Ca8Pd5AuZn2 intermetallic in Fmm2, orthorhombic, Fmm2 ordering, 50% unlike pairs
functional: SevenNet-l3i5 (machine-learned potential)
atomic volume: 24.7 Å3/atom

Zn2Sn2GeO8 in C2/m
functional: GGA-PBEsol
formation enthalpy: -1.58 eV atom⁻¹

CuAl2Se4 (copper aluminum selenide) in R-3m, rhombohedral
functional: r2SCAN+D3(BJ)
formation enthalpy: -0.70 eV atom⁻¹

BaFeSbO6 in P312, trigonal, AFM, alternating (0001) planes
functional: GGA-PBEsol
atomic volume: 14.5 Å3/atom

ordered Cs0.75Rb0.25SnBi in Cm, monoclinic, -3% uniaxial strain parallel to [001]
functional: r²SCAN
lattice constant a: 29.52 Å
lattice parameter b: 4.672 Å
c-axis lattice parameter: 7.723 Å
mass per unit volume: 5.797 g cm⁻³
mean nearest-neighbour (NN) spacing: 3.270 Å
shortest Rb nearest-neighbour distance: 3.807 Å

V5Cu in P4/mmm
functional: GGA-PBEsol
bulk modulus B0: 192 GPa

Ag2AlH5 (silver aluminum hydride) in P4/mmm, tetragonal
functional: SevenNet-l3i5 (machine-learned potential)
formation enthalpy: 0.44 eV atom⁻¹

Co2AuCu2In intermetallic in P3m1, trigonal
functional: PET-OMat-S (machine-learned potential)
atomic volume: 14.0 Å3/atom

SmSc2O4Cl in P4/mmm, tetragonal
functional: GGA-PBEsol
mass per unit volume: 4.708 g cm⁻³
mean nearest-neighbour (NN) spacing: 2.230 Å
lattice constant a: 3.735 Å
c-axis lattice parameter: 8.588 Å
average nearest-neighbor distance at the 4-coordinate Sc site: 2.019 Å

ZrNi8 intermetallic in I4/mmm, tetragonal
functional: GGA-PBEsol
atomic volume: 11.4 Å3/atom

PbHfSe3 in Pm-3m
functional: MS2
formation enthalpy: -0.68 eV atom⁻¹

ScZr2NbC4 (scandium zirconium niobium carbide) in P2/m, monoclinic
functional: HSE
calculated E_gap: 0.00 eV

CaNaAuGeS4 in C2, monoclinic, ε_biax = -4.5% in the (010) plane, all other strains zero
functional: GGA-PBEsol
remark: doubtful: two programs disagree under PBEsol
E(ε) − E(0): 33.32 meV/atom

CaGeTe2 in P4/mmm
functional: vdW-DF-cx
electron band mass: 0.10 m0

Sc6AsN5 in P31m, trigonal
functional: r²SCAN
calculated Eg^dir: 2.152 eV

C4H7BrINO2 in Cc
functional: r²SCAN
remark: doubtful
orientationally averaged effective hole mass (harmonic average): 2.929 m0

ordered Cu3VS2Te0.5Se1.5 in Cm, monoclinic, ε_biax = +1% in the (001) plane, all other strains zero
functional: r²SCAN
remark: doubtful
electron band mass: 1.62 m0

BaZrN2 (barium zirconium nitride) in P4/nmm, tetragonal, -1.5% uniaxial strain parallel to [001]
functional: r²SCAN
calculated Eg^dir: 1.426 eV
observed: unstrained BaZrN2 (P4/nmm): smallest direct gap 1.99 eV (298 K, diffuse reflectance)

Ca2Zr2S3O3 in Fmm2
functional: GGA-PBEsol
remark: doubtful
orientationally averaged effective hole mass (harmonic average): 0.714 m0

Ag2PtF6 in P-3m1, on the lattice of K2PtF6
functional: GGA-PBEsol
mean nearest-neighbour (NN) spacing: 2.082 Å
average nearest-neighbor distance at the 12-coordinate Ag site: 2.873 Å

OsO4 in I-42m
functional: sX-LDA
calculated Eg^dir: 4.268 eV

Fe3IrN (iron iridium nitride) in Pm-3m, cubic
functional: GGA-PBEsol
calculated E_gap: 0.00 eV

γ-silicon nitride, ε_biax = +3% in the (111) plane, all other strains zero
functional: DD-RSH-CAM
calculated E_gap: 4.69 eV
observed: unstrained Si3N4 (cubic spinel, Fd-3m): band gap 4.8 eV (powder, soft X-ray absorption and emission spectroscopy)

CaFeN3 (calcium iron nitride) in Cmcm, orthorhombic
functional: PET-OMat-S (machine-learned potential)
atomic volume: 12.5 Å3/atom

TaRuFeTl intermetallic in F-43m, cubic
functional: HISS
bulk modulus B0: 233 GPa

C18H10Cl2 in P-1, triclinic, under 1 GPa
functional: HSE06+D3
atomic volume: 10.0 Å3/atom
observed: C18H10Cl2 (P-1) at ambient pressure: volume 10.80 Å³/atom (293 K, diffraction)

MnFe3Te4 (manganese iron telluride) in P-42m, tetragonal
functional: DFT-LDA
D(E) averaged from about 0.2 eV below to about 0.2 eV above EF: 1.196 states/eV per atom
spin polarisation in the vicinity of the Fermi level: -30.54 %
largest local spin magnetic moment μ_spin: 2.038 Bohr magnetons
E_MCA (positive: easy axis, negative: easy plane): 0.065 meV/atom
MCA energy density (+ easy axis, − easy plane): 0.500 MJ/m³
orbital magnetic moment of the most magnetic element: 0.067 Bohr magnetons

Y2Hg2In in P4/mbm, -1.5% biaxial strain in the (100) plane
functional: r²SCAN
atomic volume: 25.1 Å3/atom

C4H5N3Se5 in P-1, triclinic
functional: RS-DDH
calculated Eg^dir: 2.137 eV

ordered BaSi0.25Ge0.75 in Cm, monoclinic, +1.6% uniaxial strain parallel to [010]
functional: GGA-PBEsol
calculated E_gap: 0.00 eV

BiAs3Te6 in P21/m, monoclinic
functional: HSE
calculated E_gap: 0.65 eV

Mn2Pd3Ge in P-3m1, at 6 GPa
functional: GGA-PBEsol
elastic stiffness constant C44: 28.11 GPa
largest local spin magnetic moment μ_spin: 3.848 Bohr magnetons